Calculated properties

According to PET-OMat-S (machine-learned potential), Pb8SSe4Te3 [#156] has a volume of 39 Å³/atom.
At the GFN1-xTB (tight binding) level, Al4AsP3 [#115] (remark: without LO-TO splitting) shows a highest zone-center phonon frequency of 421 cm-1.
At the GW (G0W0 from PBE) level, lithium zinc nitride [#216] (+1.6% biaxial strain in (110), no Poisson relaxation) shows a theoretical smallest direct gap of 1.187 eV. When unstrained LiZnN (F-43m) is measured, the band gap is 1.91 eV (at an unstated temperature).
At the vdW-DF-C09 level, VTiGe2 (vanadium titanium germanide) [#65] shows a density of states within about 0.2 eV of the Fermi level of 0.683 states/eV per atom and a mean Fermi velocity of 3.132 10⁵ m/s.
According to optB88-vdW, h-Al2Ti (ε_[100] = +2.4%, uniaxial) has a volume of 16 Å³/atom. When unstrained Al2Ti (Cmmm) is measured, the volume is 16.09 Å³/atom (diffraction).
According to PBEsol, CuPt-ordered Ga2AsSb [R3m] (on the lattice of Al2AsSb) has a mean distance to the nearest neighbour of 2.517 Å and a mean distance from the Ga site to its 4 nearest neighbours of 2.569 Å.
At the HSE06@PBE level, Ba2H3NO6 [#189] (ε_[0001] = +1%, uniaxial) shows a theoretical band gap of 4.5 eV.
At the HSE06@PBE level, MgZnO2 (magnesium zinc oxide) [#160] (+1.5% biaxial strain in (0001), no Poisson relaxation) shows a theoretical smallest direct gap of 3.247 eV. Experimentally, MgZnO2 (alloy, P63mc) has a band gap of 4.5 eV (film).